| crystal | space group | case | theory | remark | result | experiment |
|---|---|---|---|---|---|---|
| ThFe4Al8 | C2/m | neutral Al vacancy (14-fold site), 26-atom cell, from the pure elements | MACE-MPA-0 (machine-learned potential) | - | formation energy 1.92 eV | - |
| Mo6InSe8 Chevrel phase | - | Br substitutional on Se (Br_Se) (3-fold site), 1 in 16 | DFT (PBEsol) | - | lattice constant a 9.440 Å; lattice constant c 11.95 Å; mean distance from the doped site to its 3 nearest neighbours 2.549 Å; change in volume per atom 0.783 % | - |
| TiNbRu4Al2 | R-3m | neutral Al vacancy, 32-atom cell | r2SCAN+D3(BJ) | doubtful | density of states within about 0.4 eV of the Fermi level 0.623 states/eV per atom | - |
| CdMg4ZnO6 | P1 | - | MACE-MPA-0 (machine-learned potential) | - | shear modulus (Hill average) 37.64 GPa; Young's modulus (Hill average) 101.0 GPa; highest zone-centre vibration of the computed cell 528.7 cm⁻¹; energy of mixing from CdZn5O6 and CdMg5O6 in the R3 structure -3.548 meV/atom | - |
| L10 NiPt(101) | P4/mmm | 4.3 Å film | r2SCAN meta-GGA | doubtful | work function 5.26 eV | - |
| Cs2PbSnI6 | P4/mmm | - | DFT (PBEsol) | doubtful: it includes the strain energy of another functional's geometry | formation energy -1.12 eV per atom | - |
| GeSiCSn(11-20) | P3m1 | 7.4 Å film | DFT (PBEsol) | - | theoretical smallest direct gap 0.269 eV | - |
| AgInGe2O6(11-20) | R-3 | 10.4 Å film | PBE+D3(BJ) | - | electron affinity 5.60 eV | - |
| BiSbSeTe2 | R3m | Zn substitutional on Sb (Zn_Sb), 1 in 7 | DFT (PBE) | doubtful: it includes the strain energy of another functional's geometry | substitution energy 0.43 eV | - |
| hexagonal GaN(10-10) | - | 5.5 Å film | PBE0@PBE | - | theoretical smallest direct gap 3.922 eV | bulk GaN (2H, P63mc): band gap 3.4 eV |
| BiSb3S2Te4 | P1 | neutral Te-on-Sb antisite (site 2 of 3), 30-atom cell | DFT-LDA | - | mean outward shift of the defect site's first shell of neighbours 0.113 Å; largest shift of a host atom 0.369 Å | - |
| BaSrTi2O6 | I4mm | F substitutional on O (F_O) (6-fold site), 1 in 18 | DFT (PBEsol) | - | substitution energy -0.63 eV | - |
| HgMg4Te5(100) | I-4 | 10.2 Å film | RPBE | - | electron affinity 3.89 eV | - |
| Fe2AlO4 spinel | - | - | DFT (PBEsol) | - | density of states within about 0.4 eV of the Fermi level 0.456 states/eV per atom; spin polarisation near the Fermi level -65.21 %; largest spin moment on one atom 3.822 μB | - |
| Hg2ZnTe3(010) | Imm2 | 13.8 Å film | HSEsol | - | ionization energy 5.53 eV | - |
| Ta3Ga2 | P4/mbm | Al substitutional on Ga (Al_Ga), 1 in 12 | DFT (PBE) | - | lattice constant a 6.928 Å; lattice constant c 3.517 Å; mean distance from the doped site to its 9 nearest neighbours 2.686 Å; change in volume per atom 0.081 % | - |
| monoclinic NaOH | - | - | SevenNet-0 (machine-learned potential) | doubtful | volume 11.3 Å³ per atom | volume 10.98 Å³/atom (diffraction) |
| CrOBr | Pmmn | sheet, 1 layer | rev-vdW-DF2 | - | mean distance to the nearest neighbour 2.140 Å; height between the outermost atoms 5.363 Å; lattice constant a 3.282 Å; lattice constant b 3.852 Å | - |
| TaSi2(001) | I4/mmm | 16.3 Å film | PET-OMAD-S (machine-learned potential) | - | surface energy 2.14 J/m² | - |
| Mg2In4SbAs | Cc | - | DFT (PBEsol) | doubtful | density of states within about 0.4 eV of the Fermi level 0.309 states/eV per atom | - |
| SnGeH | - | two-dimensional (2D) nanosheet, with Cl for the outermost H | PBE+SOC | - | electron affinity 6.01 eV | - |
| In2Al2PAs3 | Cm | - | PET-MAD-S 1.6 (machine-learned potential) | - | volume 24.9 Å³ per atom | - |
| MgNb2O5 | Cmcm | - | MACE-MPA-0 (machine-learned potential) | - | formation energy -2.61 eV per atom | - |
| WOS(100) | Cmmm | 10.4 Å film | DFT (PBEsol) | - | surface energy 1.06 J/m² | - |